F_S (site 2 of 3) in Mo2S3Se (P3m1) (sublattice concentration 1/12) was studied in PBEsol, where its cell spin magnetic moment equals 1 μ_B and its largest local magnetic moment (spin contribution) equals 0.271 μ_B.
Within HSE06@PBE, a sheet of CdCl2 (R-3m) (1 layer) is found to have an E_vac − E_VBM of 8.9 eV.
Si_Sb (4-fold site) in K2Sb4S7 (C2/c) (sublattice concentration 1/8) was studied in LDA, where its calculated largest gap near EF equals 0.790 eV and its calculated energy gap between occupied and unoccupied states equals 0.000 eV.
Within PET-OMAD-S (machine-learned potential), zinc-blende CdO is found to have a volume of 16 Å3/atom. When CdO (Fm-3m) is measured, the volume is 12.94 Å³/atom (diffraction).
V_Se^0 (next to 3 Sn) in a sheet of HfSn2S4Se2 (supercell size: 27 atoms) was studied in HSE06, where its calculated largest gap near EF equals 1.118 eV and its calculated energy gap between occupied and unoccupied states equals 1.118 eV.
Hf_Ti in FeB-type TiB (sublattice concentration 1/16) was studied in LDA (remark: doubtful: it includes the strain energy of another functional's geometry), where its ΔE_sub equals 0.4 eV.
KRb2Au3Sb2 (R-3m) was studied in PET-MAD-S 1.6 (machine-learned potential), where its elastic Debye temperature θD equals 101.7 K.
The (010) surface of In2Ga2AlP5 (Cm) (film thickness 4.0 Å) was studied in r2SCAN, where its E_surf equals 0.7 J/m^2.
Within HSE06, the (11-20) surface of Ge5Si (P3m1) (6.1 Å film, hydrogen-capped) is found to have an electron affinity (EA) of 3.1 eV.
As_S in LiGaS2 (I-42d) (sublattice concentration 1/16) was studied in PBE+D3(BJ) (remark: doubtful: it includes the strain energy of another functional's geometry), where its ΔE_sub equals 2.7 eV.
Within LDA, the (100) surface of Zn3STe2 (I-4m2) (film thickness 6.3 Å) is found to have an E_vac − E_VBM of 5.2 eV.
A (110) film of InN (approximately 11 Å thick, with B on the outermost In sites) was studied in MS2, where its E_vac − E_VBM equals 6.1 eV.
Within HSE06@PBE, a neutral F interstitial in InGaAl2O6 (P1) (30-atom cell) is found to have a calculated energy gap between occupied and unoccupied states of 1.774 eV, a cell spin magnetic moment of 1 μ_B and a largest local magnetic moment (spin contribution) of 0.320 μ_B.
Within PBEsol, the (100) surface of Ba2SnPbO6 (I4/m) (film thickness 11.8 Å) is found to have an E_vac − E_VBM of 6.0 eV.
Bi3SbSeTe5 (Cm) was studied in PBE, where its min. internuclear distance equals 2.857 Å.
The (11-20) surface of Sn4GeSeTe4 (R3m) (film thickness 8.7 Å) was studied in HSE06, where its calculated bandgap equals 1.1 eV.